Computed values

## Ni-Co-In-Bi compound Ni₃CoInBi [P6̄m2]
GGA-PBEsol results
electronic density of states near the Fermi level (within about 0.2 eV): 0.806 states/eV per atom
arithmetic mean of the Voigt and Reuss shear moduli: 30.48 GPa
E_Hill: 85.84 GPa
second-order elastic constant C11: 224.0 GPa
second-order elastic constant C12: 190.0 GPa
second-order elastic constant C13: 73.55 GPa

## ε-iron monosilicide
GGA-PBEsol results
longitudinal acoustic velocity (polycrystalline average): 8.205 km s⁻¹
aggregate shear-wave velocity VS: 4.798 km s⁻¹
Debye temperature derived from elastic moduli: 719.4 K
measured: Debye temperature 690 K (from elastic constants, ultrasonic elastic constants)

## Pd-Al compound Pd₈Al [I4/mmm]
GGA-PBEsol results
crystallographic density Dx: 11.23 g/cm^3
average nearest-neighbour interatomic distance: 2.698 angstrom
lattice parameter a: 8.194 angstrom
c-axis length: 3.869 angstrom
average nearest-neighbor distance at the 12-coordinate Pd site: 2.736 angstrom

## ordered Mg₀.₈Zn₀.₂Se₀.₄Te₀.₆ [Cm]
r²SCAN results
crystallographic density Dx: 3.944 g/cm^3
average nearest-neighbour interatomic distance: 2.619 angstrom
lattice parameter a: 22.99 angstrom
b: 4.365 angstrom
c-axis length: 6.120 angstrom
conventional unit cell angle β: 105.3 °

## Ag₂PdF₃Br [Amm2], on the lattice of K2PdF3Br
HSE results
calculated lowest direct bandgap: 2.332 eV

## AlB2-type tantalum diboride
r²SCAN results
Debye temperature derived from elastic moduli: 642.5 K
measured: Debye temperature 452 K (calorimetric, low temperature, acoustic modes only convention, low-temperature heat capacity)

## BeMnS₂ (beryllium manganese sulfide) [I4̄2d]
PBEsol+U+SOC results
largest on-site spin moment: 4.445 μ_B
largest single-atom μ_orb (magnitude): 0.001 μ_B

## Ir-Co-Ni-Al compound IrCoNi₂Al₄ [Pmmm]
GGA-PBEsol results
volume: 12.1 Å³ per atom

## La2Bi4O9 [C2]
GGA-PBEsol results
E_f: -2.04 eV atom⁻¹

## gamma titanium aluminide, +1.5% shear strain between [110] and [001]
DFT-LDA results
electronic density of states near the Fermi level (within about 0.2 eV): 0.919 states/eV per atom
average vF: 3.652 10⁵ m/s
strain energy: 1.348 meV atom⁻¹
shear stress component: 1.872 GPa

## PbHgSeTe [P2/m]
SOGGA results
E_f: -0.21 eV atom⁻¹

## Ca2RhPt3 [R-3m]
MACE-MPA-0 (machine-learned potential) results
arithmetic mean of the Voigt and Reuss shear moduli: 55.78 GPa
E_Hill: 145.2 GPa
second-order elastic constant C11: 199.7 GPa
second-order elastic constant C12: 83.31 GPa
second-order elastic constant C13: 79.38 GPa
second-order elastic constant C33: 215.7 GPa

## Mn-Pt compound Mn₃Pt₅ [P2/m], -1% biaxial strain in the (001) plane
GGA-PBEsol results
distance from Mn to its farthest first-shell neighbor: 2.799 angstrom
relative change in the (001) interplanar spacing: 0.816 %

## 2H-copper(I) aluminate [P6₃/mmc], +0.8% uniaxial strain along [11-20]
GGA-PBEsol results
volume: 10.1 Å³ per atom
measured: unstrained CuAlO2 (P63/mmc): volume 9.99 Å³/atom (diffraction)

## vanadium monoselenide [P6₃/mmc]
r²SCAN results
remark: not the ground state
electronic density of states near the Fermi level (within about 0.2 eV): 0.089 states/eV per atom
spin polarization near EF: 36.06 %
largest on-site spin moment: 2.716 μ_B

## BaSeP2O8 [C2/m], -4.5% biaxial strain in the (001) plane
HSE results
volume: 13.1 Å³ per atom

## Sn₃Pb₃Se₅Te [P3m1]
SevenNet-l3i5 (machine-learned potential) results
E_f: -0.47 eV atom⁻¹

## Zn₂AlNS₂ [Cmc2₁]
GGA-PBEsol results
bulk elastic modulus: 107 GPa

## Ti-Nb-W-Ru compound Ti₂Nb₂WRu₃ [P4mm], P4mm order with 33% unlike pairs
GGA-PBEsol results
volume: 15.1 Å³ per atom

## Ba₂Ag₂Zn₄GaPb [C2]
r²SCAN results
lattice parameter a: 6.742 angstrom
b: 10.54 angstrom
c-axis length: 6.750 angstrom
crystallographic density Dx: 7.123 g/cm^3
average nearest-neighbour interatomic distance: 2.810 angstrom
conventional unit cell angle β: 90.55 °

## VMn₂Si (vanadium manganese silicide) [P4/mmm], -1.5% biaxial strain in the (001) plane
WC results
net magnetization: 0.19 μB per atom

## Cd3BeS2Te2 [Pmm2]
r²SCAN results
directionally averaged hole effective mass (harmonic mean): 0.287 mₑ

## In2GaBNP3 [P1]
GGA-PBEsol results
volume: 17.3 Å³ per atom

## FrKMnF₅ (francium potassium manganese fluoride) [Pmmm], +1.8% shear strain between [001] and [100]
r²SCAN results
remark: doubtful
directionally averaged hole effective mass (harmonic mean): 2.647 mₑ

## C₃H₂₀Cl₂N₂O₅Pt [P1̄]
r2SCAN+D3(BJ) results
remark: without LO-TO splitting
ω_max(Γ): 3780 cm-1

## rutile stannic oxide, +3% biaxial strain in the (100) plane
GGA-PBEsol results
calculated bandgap: 0.64 eV
measured: unstrained SnO2 (P42/mnm): band gap 3.5 eV (approximate)

## rhombohedral BFO [R3c], +1.8% shear strain between [1-100] and [11-20]
r²SCAN results
remark: doubtful
directionally averaged hole effective mass (harmonic mean): 1.685 mₑ

## molybdenum diselenide [C2/m], at 2 GPa
r2SCAN+rVV10 results
calculated bandgap: 0.00 eV
measured: MoSe2 (2H, P63/mmc) at ambient pressure: band gap 1.1 eV (indirect, bulk)

## Mg-Zr-Ru-Rh compound MgZrRuRh [P4̄2m]
HSE results
remark: doubtful: it includes the strain energy of another functional's geometry
energy difference ΔE with respect to the F4̄3m ordered configuration: 15.69 meV atom⁻¹

## NbRh2 [Fd-3m]
HSE results
lowest Γ-point phonon frequency excluding acoustic modes (imaginary reported as negative): -141.3 cm-1

## CuAg5 [Cmmm], +1.5% biaxial strain in the (001) plane
EAM (force field) results
strain energy: 1.539 meV atom⁻¹
⟨σ∥⟩ (tension positive): 0.949 GPa

## CeNF [R-3m]
GGA-PBEsol results
remark: doubtful: the result may have an error that comes from the set-up or the analysis
electron effective mass: 5.83 mₑ